First-principles data

Q: What does HSE06 give for a titanium dopant on a scandium site (site 2 of 2) in Sc₆AsS₅ in C2/m (4.17% Ti) (remark: doubtful: the cells may differ in a second way, such as a distortion that only some of them made, so their differences needn't come from the stated change)?
A: The density of states within about 0.4 eV of the Fermi energy is 0.338 states/eV per atom.

Task: estimate the HSE03 result for gallium orthotantalate in C2/m.
Answer: theoretical band gap 5.10 eV
Measurements on GaTaO4 (P2/c) find a band gap of 4.61 eV (powder, diffuse reflectance).

Task: estimate the r2SCAN result for a platinum dopant on a nickel site (site 3 of 5) in Ni₁₂AlSi₃ in P4/mmm (8.33% Pt).
Answer: density of states within about 0.4 eV of the Fermi energy 0.704 states/eV per atom

Q: What does HSE06 give for the FeCo₅Ga₄(110) surface in P4/mmm (8.0 Å film)?
A: The density of states within about 0.2 eV of the Fermi energy is 0.211 states/eV per atom, the electron spin polarization in an energy window around E_F is 14.33 % and the highest spin magnetic moment among all atomic sites is 3.363 μB.

Q: What does SevenNet-0 (machine-learned potential) give for a zinc dopant on a nickel site in Ni₂AuSn₄ in R3̄m (1 in 8)?
A: The energy of substitution is 0.76 eV.

Q: What does PBEsol give for the IrGe(110) surface in Pnma (4.5 Å film)?
A: The γ_surf is 1.86 J/m2.

Q: What does r²SCAN+D3(BJ) give for the Zr₃GeO(100) surface in Cmcm (7.0 Å film)?
A: The γ_surf is 2.24 J/m2.

Q: What does PBEsol give for a neutral H interstitial in CaCuW2O8 in P-1 (36-atom cell)?
A: The net spin magnetisation per cell is 2 μB and the highest spin magnetic moment among all atomic sites is 0.508 μB.

Q: What does r2SCAN give for an atomically thin sheet of AcFI₂?
A: The ionization potential is 7.00 eV.

Task: estimate the PBEsol result for the Ti₃VC₂N₂(010) surface in C2/m (7.5 Å film).
Answer: γ_surf 3.15 J/m2

Q: What does r2SCAN give for a neutral vacant scandium site (9-fold site) in Sc₅Co₂As in Fmmm (32-atom cell)?
A: The average outward displacement of the defect's nearest neighbors is -0.085 Å and the displacement d_max of the most displaced host atom is 0.690 Å.

Task: estimate the GAM result for V₈O in P4₂/mnm.
Answer: volume per atom 12.7 Å³ per atom

Task: estimate the HSE06 result for the (11-20) surface of Ti2PtNiAl2 in P-6m2 (6.5 Å film).
Answer: theoretical band gap 0.00 eV

Task: estimate the BEEF-vdW result for a neutral Sn vacancy (site 2 of 2) in MgSn3 in I4/mmm (32-atom cell, Mg-rich).
Answer: formation energy E_f 0.29 eV

Q: What does r2SCAN give for Mg₃CdSc₆Ag₂ in I4mm?
A: The density of states within about 0.4 eV of the Fermi energy is 0.901 states/eV per atom, the Hill shear modulus is 36.20 GPa, the Young's modulus (Voigt–Reuss–Hill average) is 91.32 GPa, the enthalpy of mixing ΔH_mix from the P4/mmm end members Mg₂Sc₃Ag and Cd₂Sc₃Ag is -3.047 meV per atom, the Poisson's ratio (Voigt–Reuss–Hill average) is 0.261 and the isotropic aggregate V_P is 5.126 km/s.

Q: What does WC give for Mo₃PtSe₂S₂Te₄ in Cm?
A: The density of states within about 0.4 eV of the Fermi energy is 0.381 states/eV per atom.

Q: What does HSE06 give for a gold dopant on a copper site in Ba₂IrCu in R3m (1 in 7)?
A: The density of states within about 0.4 eV of the Fermi energy is 0.510 states/eV per atom.

Task: estimate the HISS+SOC result for the (010) surface of RbC in Pnma (11.7 Å film).
Answer: ionization potential 4.26 eV

Task: estimate the optB88-vdW result for Hf2VPtSe6Te2 in Pm.
Answer: theoretical band gap 0.00 eV

Q: What does HSE06 give for the IrAlO₄(100) surface in Cmmm (6.2 Å film) (remark: doubtful: it includes the strain energy of another functional's geometry)?
A: The γ_surf is 2.20 J/m2.

Task: estimate the HSE06 result for Cd substituting for Au in BaAuGe in P213 (1 in 8).
Answer: density of states within about 0.4 eV of the Fermi energy 0.381 states/eV per atom

Task: estimate the r2SCAN result for an antimony dopant on a tellurium site (6-fold site) in Te₄O₉ in R3̄ (1 in 8) (remark: doubtful).
Answer: net spin magnetisation per cell 0.995 μB

Q: What does PET-OMat-S (machine-learned potential) give for La2Zn7Ag in Amm2?
A: The Debye temperature derived from elastic moduli is 175.8 K.

Task: estimate the MACE-MPA-0 (machine-learned potential) result for a cerium dopant on a tin site (4-fold site) in Sn₂GeSi₃N₈ in R3m (1 in 4).
Answer: energy of substitution -1.32 eV

Task: estimate the r2SCAN result for Cs₂PdS₂ in Immm.
Answer: m_h* (harmonic average over directions) 1.237 m_0

Task: estimate the PBEsol result for a gold dopant on a cobalt site (site 3 of 3) in RuCoAl₂ in P4mm (1 in 12).
Answer: energy of substitution 0.31 eV

Q: What does PBEsol+DMFT give for the VFePt₂(100) surface in Pmmn (8.6 Å film)?
A: The largest paramagnetic-state d-shell local moment at long times is 2.510 μB and the largest instantaneous d-shell magnetic moment is 2.758 μB.

Q: What does PBEsol give for a neutral vacant indium site in In₂GaP₂As in I4̄m2 (30-atom cell, from the pure elements)?
A: The formation energy E_f is 3.28 eV.

Q: What does r²SCAN+SOC give for a tin dopant on a germanium site in chalcopyrite-type ZGP (1 in 16)?
A: The energy of substitution is 0.22 eV.

Task: estimate the r2SCAN result for a manganese dopant on a copper site (site 1 of 2) in YbCu₂ in P6₃/mmc (1 in 24).
Answer: highest spin magnetic moment among all atomic sites 3.794 μB

Task: estimate the PET-OMat-S (machine-learned potential) result for Mn substituting for Sn in rock-salt SnSe in Fm-3m (1 in 16).
Answer: energy of substitution 0.42 eV

Task: estimate the DD-RSH-CAM result for neutral hydrogen in an interstitial position in NaCaYF₆ in P3 (27-atom cell).
Answer: theoretical maximum bandgap in the neighbourhood of the Fermi energy 8.587 eV, theoretical energy of the lowest unoccupied state relative to the highest occupied state 8.587 eV, net spin magnetisation per cell 1 μB and highest spin magnetic moment among all atomic sites 0.402 μB